First-principles data

We ran LDA on Ni$_3$Sn$_4$ (C2/m, #12) (uniaxial strain ∥ [010]: -0.5%) and found that its average DOS within approximately ±0.2 eV of the Fermi level is 0.448 states/eV per atom. We ran PBEsol on RuFe$_2$Ni (P4/mmm, #123) (uniaxially strained by +3% along [001], zero transverse strain) and found that its average DOS within approximately ±0.2 eV of the Fermi level is 1.521 states/eV per atom, its mean Fermi speed is 1.975 10⁵ m/s, its spin polarisation near the Fermi level is -18.43 %, its maximum local spin moment is 2.396 μB and its tension-positive uniaxial stress is 7.419 GPa. When Ti$_2$NbMoC$_4$ (R3m, #160) (strained +6.75% in shear between [0001] and [1$\bar{1}$00]) is calculated with LDA, the average DOS within approximately ±0.2 eV of the Fermi level is 0.390 states/eV per atom. When RuPt$_3$GeSi$_3$ (Pm, #6) is calculated with PBE, the average DOS within approximately ±0.2 eV of the Fermi level is 0.214 states/eV per atom. When Nb$_2$SeTe$_3$ (P3m1, #156) is calculated with PBE+D3(BJ), the average DOS within approximately ±0.2 eV of the Fermi level is 1.041 states/eV per atom. When RbSrFe$_4$As$_4$ (C2/m, #12) is calculated with PBEsol, the average DOS within approximately ±0.2 eV of the Fermi level is 0.796 states/eV per atom and the spin polarisation near the Fermi level is -32.70 %. We ran TPSS on Co$_2$NiPt$_3$ (P$\bar{3}$m1, #164) and found that its average DOS within approximately ±0.2 eV of the Fermi level is 1.264 states/eV per atom, its spin polarisation near the Fermi level is -78.53 % and its maximum local spin moment is 2.039 μB. We ran LDA on Ni3Al5 (P4/mmm) (remark: doubtful: the k-mesh, or the interpolation on it, may be too coarse) and found that its average DOS within approximately ±0.2 eV of the Fermi level is 0.284 states/eV per atom. We ran r2SCAN on KCo$_2$Se$_2$ (I4/mmm, #139) (at 1.5 GPa) and found that its average DOS within approximately ±0.2 eV of the Fermi level is 0.460 states/eV per atom, its spin polarisation near the Fermi level is 5.04 % and its maximum local spin moment is 1.920 μB. In experiments on KCo2Se2 (I4/mmm), the ordered moment is 0.6 μB (for Co, give or take 0.1, at 3.5 K, by neutron diffraction, on a powder). When PbRuS$_4$ (Cmmm, #65) is calculated with PBEsol, the average DOS within approximately ±0.2 eV of the Fermi level is 1.012 states/eV per atom. We ran PBEsol on Ni$_2$RhAl$_3$ (P4/mmm, #123) and found that its average DOS within approximately ±0.2 eV of the Fermi level is 0.378 states/eV per atom. We ran r²SCAN+D3(BJ) on In$_2$Al$_2$N$_3$Sb (P3m1, #156) and found that its average DOS within approximately ±0.2 eV of the Fermi level is 0.122 states/eV per atom. We ran PBEsol on ZrCrN$_2$ (P4/mmm, #123) and found that its average DOS within approximately ±0.2 eV of the Fermi level is 0.354 states/eV per atom, its mean Fermi speed is 5.768 10⁵ m/s, its spin polarisation near the Fermi level is 17.50 % and its maximum local spin moment is 2.687 μB. We ran LDA on a 2D sheet of MnCoSSe and found that its average DOS within approximately ±0.2 eV of the Fermi level is 0.698 states/eV per atom. We ran r2SCAN on Zr$_5$C$_2$N$_3$ (R$\bar{3}$m, #166) and found that its average DOS within approximately ±0.2 eV of the Fermi level is 0.238 states/eV per atom. We ran RPBE on SnSi$_9$ (R3m, #160) (using the GeSi$_9$ cell parameters) and found that its average DOS within approximately ±0.2 eV of the Fermi level is 0.066 states/eV per atom. When In$_3$GaSb$_4$ (P3m1, #156) (biaxially strained by +3% in the (0001) plane) is calculated with TPSS (remark: doubtful), the average DOS within approximately ±0.2 eV of the Fermi level is 0.044 states/eV per atom. We ran optB88-vdW on InAlAs$_2$ (P$\bar{3}$m1, #164) (using the GaAlAs$_2$ cell parameters) and found that its average DOS within approximately ±0.2 eV of the Fermi level is 0.355 states/eV per atom and its mean Fermi speed is 6.269 10⁵ m/s. When IrCu$_5$ (C2/m, #12) is calculated with vdW-DF, the average DOS within approximately ±0.2 eV of the Fermi level is 0.611 states/eV per atom. When TiCr$_2$Ge$_6$ (C222, #21) is calculated with r2SCAN, the average DOS within approximately ±0.2 eV of the Fermi level is 0.429 states/eV per atom, the spin polarisation near the Fermi level is 6.57 % and the maximum local spin moment is 2.629 μB. We ran r2SCAN on B2NSb (R3m) and found that its average DOS within approximately ±0.2 eV of the Fermi level is 0.184 states/eV per atom and its mean Fermi speed is 4.710 10⁵ m/s. When TiAl2 (Cmmm) (-2.4% biaxial strain in the (001) plane) is calculated with PBE, the average DOS within approximately ±0.2 eV of the Fermi level is 0.417 states/eV per atom, the E$_{strain}$ is 12.95 meV/atom and the mean in-plane stress σ$_∥$ (positive = tensile) is -5.667 GPa. We ran PBE on lead iron tantalate (Pb$_2$FeTaO$_6$) (Pmm2, #25) (biaxially strained by -1% in the (010) plane) (remark: not the ground state) and found that its average DOS within approximately ±0.2 eV of the Fermi level is 0.260 states/eV per atom, its spin polarisation near the Fermi level is -55.13 %, its maximum local spin moment is 3.547 μB, its E$_{strain}$ is 1.688 meV/atom and its mean in-plane stress σ$_∥$ (positive = tensile) is -1.589 GPa. When unstrained Pb2FeTaO6 (alloy, R3m) is measured, the ordered moment is 3.08 μB (for Fe, 10 K, neutron powder diffraction). When TaBaSe2 (P-6m2) is calculated with PBEsol, the average DOS within approximately ±0.2 eV of the Fermi level is 0.495 states/eV per atom, the mean Fermi speed is 4.751 10⁵ m/s, the Drude plasma energy ħω_p averaged over directions is 4.051 eV, the basal-plane Drude plasma energy ħω_p is 4.853 eV, the product of resistivity and electron mean free path, averaged over directions is 19.78 10⁻¹⁶ Ω m² and the (ρλ)_ab is 14.43 10⁻¹⁶ Ω m². When copper gallium oxide (CuGaO$_2$) (P3m1, #156) is calculated with PBE, the average DOS within approximately ±0.2 eV of the Fermi level is 0.426 states/eV per atom, the mean Fermi speed is 1.289 10⁵ m/s and the maximum local spin moment is 0.000 μB. When W3GeSi5 (Cm) is calculated with rev-vdW-DF2, the average DOS within approximately ±0.2 eV of the Fermi level is 0.107 states/eV per atom. When a 2D sheet of titanium diselenide (TiSe$_2$) (both in-plane lattice constants changed by -0.5%) is calculated with revPBE, the average DOS within approximately ±0.2 eV of the Fermi level is 0.249 states/eV per atom, the E$_{strain}$ is 0.528 meV/atom and the mean in-plane stress (σ$_{xx}$ + σ$_{yy}$)/2 (negative in compression) is -0.421 N/m. When CaSn$_2$Sb$_2$ (I4/mmm, #139) (at 4 GPa) is calculated with revPBE, the average DOS within approximately ±0.2 eV of the Fermi level is 0.455 states/eV per atom. We ran LDA (VWN) on rock-salt copper(I) iodide (remark: doubtful) and found that its average DOS within approximately ±0.2 eV of the Fermi level is 0.284 states/eV per atom. When lanthanum hexaboride (LaB$_6$) (Pm$\bar{3}$m, #221) (at 2.5 GPa) is calculated with SCAN, the average DOS within approximately ±0.2 eV of the Fermi level is 0.119 states/eV per atom. We ran PBE on C1b MnPtSn (at 12 GPa) and found that its average DOS within approximately ±0.2 eV of the Fermi level is 0.568 states/eV per atom, its mean Fermi speed is 5.102 10⁵ m/s, its spin polarisation near the Fermi level is -13.01 % and its maximum local spin moment is 3.460 μB. In experiments on MnPtSn (cubic half-Heusler, F-43m) at ambient pressure, the ordered moment is 3.52 μB (for Mn, 2 K, powder neutron diffraction). We ran r²SCAN+rVV10 on GaAlPSb (R3m) and found that its average DOS within approximately ±0.2 eV of the Fermi level is 0.018 states/eV per atom.